compound	symmetry	system	method	remark	result	experiment
ScIn3Al2N6	P3m1	-	DFT (LDA)	-	harmonic mean of the directional hole effective masses 0.562 mₑ	-
V2NaO5	Cmcm	-	DFT-r2SCAN	-	atomic volume 14.0 Å^3/atom	V2NaO5 (Pmmn): volume 12.12 Å³/atom (diffraction)
marcasite-type FeSe2	-	-	DFT-PBE	-	K0 120 GPa	bulk modulus 114.1 GPa (marcasite, single crystal, 298 K, third-order Birch-Murnaghan fit, K0' fixed at 4.6, single-crystal X-ray diffraction)
Ge2As2Te5	P-3m1	+0.5% uniaxial strain along [11-20]	HSE06@PBE	-	computed minimum direct band gap 0.602 eV	-
ZnGaInO4	R3m	-1% uniaxial strain along [11-20]	DFT-PBEsol	-	atomic volume 11.7 Å^3/atom	-
AgNi2Rh	P3m1	-	PW91	-	atomic volume 13.6 Å^3/atom	-
Y4AlN5	R-3m	-	DFT-PBEsol	-	atomic volume 13.1 Å^3/atom	-
L12 Pd3Au	-	-	DFT-PBE	-	ΔHf -0.04 eV/atom	-
AgCuIrRu	P4mm	-	DFT-PBEsol	-	ρ 13.86 g/cc; mean distance to the closest neighbouring atom 2.623 angstrom; unit-cell edge length a 2.725 angstrom; lattice parameter c 7.498 angstrom; mean Ag-site bond distance (CN = 8) 2.703 angstrom	-
GeBiSbTe4	I-4m2	-	DFT-PBEsol	-	unit-cell edge length a 6.078 angstrom; lattice parameter c 11.92 angstrom; ρ 6.893 g/cc; mean distance to the closest neighbouring atom 2.990 angstrom	-
NiPtCoFe	Pmmm	-1.6% uniaxial strain along [001]	DFT-PBEsol	-	unit-cell edge length a 3.605 angstrom; b 3.629 angstrom; lattice parameter c 3.623 angstrom; ρ 12.91 g/cc; mean distance to the closest neighbouring atom 2.556 angstrom; shortest Co–X distance (X in the first shell) 2.556 angstrom	-
Ni3La2Si2	P21/c	-	DFT-PBE	-	ΔHf -0.70 eV/atom	-
LiInO	C2/m	-	DFT-r2SCAN	-	shortest In–X distance (X in the first shell) 2.058 angstrom; longest In–neighbour distance in the first coordination sphere 2.804 angstrom	-
Ba4SbNbS8	C2/m	+1.2% uniaxial strain along [010]	SevenNet-l3i5 (machine-learned potential)	-	strain energy per atom 0.666 meV per atom; uniaxial tensile stress (negative in compression) 0.611 GPa	-
In4BrClI2	Cm	at 1.5 GPa	DFT-PBEsol	-	atomic volume 30.2 Å^3/atom	-
MgGeO3	R32	-	MACE-MPA-0+D3(BJ) (machine-learned potential)	-	K0 173 GPa	MgGeO3 (ilmenite, R-3): bulk modulus 187 GPa
Ge4SnSiN8	R3m	-	DFT-r2SCAN	-	effective mass of electrons 0.40 mₑ	-
SnGe11	P3m1	-	PET-OMAD-S (machine-learned potential)	-	G_VRH 34.53 GPa; polycrystalline Young's modulus (Hill) 86.42 GPa; C11 105.1 GPa; C12 35.85 GPa; C13 29.15 GPa; C33 123.0 GPa	-
WNbTe4	-	two-dimensional structure	DFT-r2SCAN	-	work function Φ 5.06 eV	-
NdCuO2	I41/amd	-	MACE-MPA-0 (machine-learned potential)	-	lowest zone-centre optic mode frequency (negative when imaginary) -115.1 1/cm	-
MoS3	-	two-dimensional structure, +1.5% uniaxial strain along a shortest lattice vector, other dimensions held	DFT-HSE06	doubtful: the cells may differ in a second way, such as a distortion that only some of them made, so their differences needn't come from the stated change	E_vac − E_CBM 5.16 eV	-
L12 Ag3Mg	Pm-3m	-	DFT-PBEsol	-	ρ 8.524 g/cc; mean distance to the closest neighbouring atom 2.883 angstrom; unit-cell edge length a 4.077 angstrom; mean Ag-site bond distance (CN = 12) 2.883 angstrom	a = 4.109 Å (diffraction)
TiHfPb2O6	Fm-3m	-1% biaxial strain in the (001) plane	MACE-MPA-0 (machine-learned potential)	-	atomic volume 13.3 Å^3/atom	-
ZrHfSi2O8	C222	on the lattice of HfZrTi2O8	DFT-r2SCAN	-	computed band gap Eg 3.99 eV	-
Ge3Hf3N8	P-6	-2% biaxial strain in the (0001) plane	DFT-HSE06	-	computed band gap Eg 2.71 eV	-
MoSeTe	-	two-dimensional structure	DFT-r2SCAN	-	computed minimum direct band gap 1.330 eV	-
CuBiSeO	P4/nmm	-	DFT-HSE06	-	computed band gap Eg 1.07 eV	band gap 0.8 eV (ZrSiCuAs type, indirect)
WS3	P21/c	-	DFT-PBEsol	-	harmonic mean of the directional hole effective masses 1.578 mₑ	-
Ni3Pt2Fe	P4/mmm	+1% biaxial strain in the (001) plane	PET-OMat-S (machine-learned potential)	-	atomic volume 12.8 Å^3/atom	-
SrBaSi4	I-4m2	+1.5% biaxial strain in the (001) plane, other dimensions held	DFT-PBE	-	average DOS within approximately ±0.2 eV of the Fermi level 0.310 states/eV per atom	-
Hf3TiO8	I-42m	at 4 GPa	DFT-PBEsol	-	atomic volume 10.6 Å^3/atom	-
La2TiInO6	P4/mmm	-	PET-OMat-S (machine-learned potential)	-	atomic volume 13.5 Å^3/atom	-